Computed values

According to HSE06, the hafnium tin sulfide HfSn2S6 (P-31m) has a calculated band gap Eg of 1.54 eV.

At the r²SCAN+rVV10+SOC level, La2Cu2AlInGa4 (Pmm2) shows a formation energy from the elements of -0.59 eV per atom.

At the SevenNet-0 (machine-learned potential) level, the gallium tin oxide GaSnO3 (P-31m) shows a bulk elastic modulus of 86 GPa.

At the PBEsol level, the molybdenum bromide MoBr3 (Pm-3m) (remark: not the ground state) shows a degree of spin polarisation around EF of 78.16 %.

At the HSE06 level, Cu2CdHfSe4 (P1) (remark: doubtful: it includes the strain energy of another functional's geometry) shows an energy per atom referenced to the I-42m atomic arrangement of 81.00 meV atom⁻¹.

According to r2SCAN, Mg3HgZn4Se8 (P3m1) (-1% biaxial strain in the (0001) plane) has an E(ε) − E(0) of 1.668 meV atom⁻¹ and an average of the two in-plane principal stresses (tension taken as positive) of -1.048 GPa.

According to LDA, B5AlN4Sb2 (R3) has a calculated band gap Eg of 0.00 eV.

According to TPSS, the strontium magnesium oxide Sr4MgO5 (I4/mmm) has a CBM effective mass of 0.45 m0.

According to PBEsol, Y4SbTe3 (Cmmm) has a calculated band gap Eg of 0.00 eV.

According to r2SCAN, the lead mercury selenide Pb4HgSe5 (I4/mmm) has a formation energy from the elements of -0.55 eV per atom.

According to r2SCAN, Cd5PbS3Se3 (P3m1) (on the lattice of Cd5HgS3Se3) has a CBM effective mass of 0.24 m0.

According to PBEsol, the lanthanum scandium lutetium oxide La2ScLuO6 (Pm) has a D_calc of 6.170 g cm⁻³, a mean NN distance of 2.128 angstrom, a cell length a of 6.226 angstrom, a unit-cell parameter b of 4.010 angstrom, a unit-cell parameter c of 6.622 angstrom and an interaxial angle β in the conventional cell of 104.9 degrees.

At the PBEsol level, intermetallic TmZnIn (P63/mmc) shows a DOS within ~0.2 eV of EF of 3.358 states/eV per atom, a degree of spin polarisation around EF of -86.18 % and a highest spin magnetic moment among all atomic sites of 1.297 μ_B.

When MgO (Fm-3m) is measured, the volume is 9.34 Å³/atom (diffraction). At the LDA+U level, the magnesium oxide MgO shows a volume per atom of 9.0 Å^3/atom.

According to PBEsol, intermetallic MnNi2 (Cmcm) (remark: not the ground state; doubtful) has a net magnetization of 0.64 μ_B/atom.

At the LDA level, intermetallic Y3Ir2AgIn3 (P-62m) (at 4 GPa) shows a DOS within ~0.2 eV of EF of 0.643 states/eV per atom.

According to PBEsol, intermetallic MoPt3 (Pm-3m) (-0.75% biaxial strain in the (001) plane) has a volume per atom of 15.0 Å^3/atom.

According to rMS-RPBEl, Cu2S3 (R-3m) (remark: doubtful: it includes the strain energy of another functional's geometry) has a formation energy from the elements of 0.25 eV per atom.

According to MACE-MPA-0 (machine-learned potential), SrRhNiBiSb (P4/nmm) (+6.75% shear strain between [100] and [001]) has an E(ε) − E(0) of 8.106 meV atom⁻¹ and a σ_shear of 1.823 GPa.

According to PBEsol, intermetallic FeCo9Pd2 (P3m1) (on the lattice of FeCo9Ni2) has a DOS within ~0.4 eV of EF of 1.031 states/eV per atom, a degree of spin polarisation around EF of -27.89 %, a VRH shear modulus G of 128.5 GPa, a Hill-averaged Young's modulus of 340.1 GPa, a C11 of 539.3 GPa and a C12 of 265.0 GPa.

According to evGW0@r²SCAN, SrZrN2 (R-3m) has a calculated smallest valence-to-conduction band gap at the same k-point of 1.404 eV.

At the PBEsol level, intermetallic CoIr4Fe3 (I4/mmm) shows a highest spin magnetic moment among all atomic sites of 2.130 μ_B.

According to SevenNet-l3i5 (machine-learned potential), intermetallic ScNi6Zn (P-6m2) (remark: without LO-TO splitting) has an ω_max(Γ) of 269 cm-1.

At the r2SCAN level, SrBaZr2O6 (P4/mmm) shows a D_calc of 5.730 g cm⁻³, a mean NN distance of 2.253 angstrom, a cell length a of 4.178 angstrom, a unit-cell parameter c of 8.356 angstrom and a ⟨d⟩ from the Zr site to its 6 NNs of 2.089 angstrom.